DFT-HSE06 gives a neutral P-site vacancy (VP) (site 5 of 7) in Al2Ga2In3P7 [R3m, No. 160] (simulation box of 42 atoms) a calculated maximum bandgap in the neighbourhood of the Fermi energy of 0.347 eV and a calculated highest occupied to lowest unoccupied eigenvalue gap of 0.000 eV.

DFT-HSE06 predicts that a neutral native Pd interstitial (Pd(i)) in InPd2Ti2Sb [Fdd2, No. 43] (simulation box of 24 atoms) has a calculated maximum bandgap in the neighbourhood of the Fermi energy of 0.363 eV and a calculated highest occupied to lowest unoccupied eigenvalue gap of 0.363 eV.

DD-r²SCANH predicts that ordered Cs0.5Na0.5PbBr3 [R3, No. 146] has a calculated maximum bandgap in the neighbourhood of the Fermi energy of 4.276 eV and a calculated highest occupied to lowest unoccupied eigenvalue gap of 4.276 eV.

In the lab, undoped LiBa2GaS4 (P21/m) shows a band gap of 3.54 eV (diffuse reflectance). DD-PBE0 predicts that Br substituting for S (site 1 of 3) in LiBa2GaS4 [P21/m] (1 in 16) (remark: doubtful) has a calculated maximum bandgap in the neighbourhood of the Fermi energy of 1.641 eV.

Experimentally, SiC (P63mc) has a band gap of 3.0 eV (6H, UV-Vis-NIR transmission). SCAN+rVV10 gives 6H-SiC a calculated maximum bandgap in the neighbourhood of the Fermi energy of 2.361 eV and a calculated highest occupied to lowest unoccupied eigenvalue gap of 2.361 eV.

RS-DDH gives a neutral In-site vacancy (VIn) (4-fold site) in ordered Mg0.5Cd0.5In2O4 [C2/m, No. 12] (simulation box of 28 atoms) (remark: doubtful) a calculated maximum bandgap in the neighbourhood of the Fermi energy of 0.994 eV.

DFT-HSE06 predicts that Na substituting for Sc in Sc4C3 [I-43d] (1 in 16) has a calculated maximum bandgap in the neighbourhood of the Fermi energy of 0.982 eV and a calculated highest occupied to lowest unoccupied eigenvalue gap of 0.000 eV.

r²SCAN+rVV10 predicts that Sn incorporated on the Al sublattice (SnAl) in AlZn2AgS4 [I-42m, No. 121] (on 1 of 4 sublattice sites) has a calculated maximum bandgap in the neighbourhood of the Fermi energy of 1.457 eV and a calculated highest occupied to lowest unoccupied eigenvalue gap of 0.000 eV.

Experiment gives undoped CdSe (P63mc) a band gap of 1.74 eV (300 K). DFT-r2SCAN gives Zn incorporated on the Cd sublattice (ZnCd) in wurtzite CdSe [P63mc, No. 186] (dopant: Zn, 12.5%) a calculated maximum bandgap in the neighbourhood of the Fermi energy of 1.150 eV and a calculated highest occupied to lowest unoccupied eigenvalue gap of 1.150 eV.

When undoped ZnS (β, F-43m) is measured, the band gap is 3.54 eV (300 K). DFT-HSE06 gives Re substituting for Zn in zinc-blende ZnS [F-43m] (1 in 16) a calculated maximum bandgap in the neighbourhood of the Fermi energy of 1.443 eV, a net μ_spin per cell of 1 μ_B and a largest local magnetic moment (spin contribution) of 0.652 μ_B.

DD-r²SCANH gives a neutral Mg-site vacancy (VMg) in Mg2GeSi2O8 [C2/m, No. 12] (simulation box of 26 atoms) a calculated maximum bandgap in the neighbourhood of the Fermi energy of 4.680 eV, a calculated highest occupied to lowest unoccupied eigenvalue gap of 4.680 eV, a net μ_spin per cell of 2 μ_B and a largest local magnetic moment (spin contribution) of 0.775 μ_B.

CAM-B3LYP gives neutral interstitial O (O(i)) in ordered In0.875Ga0.125Se0.875S0.125 [Pm, No. 6] (simulation box of 32 atoms) a calculated maximum bandgap in the neighbourhood of the Fermi energy of 3.716 eV and a calculated highest occupied to lowest unoccupied eigenvalue gap of 3.716 eV.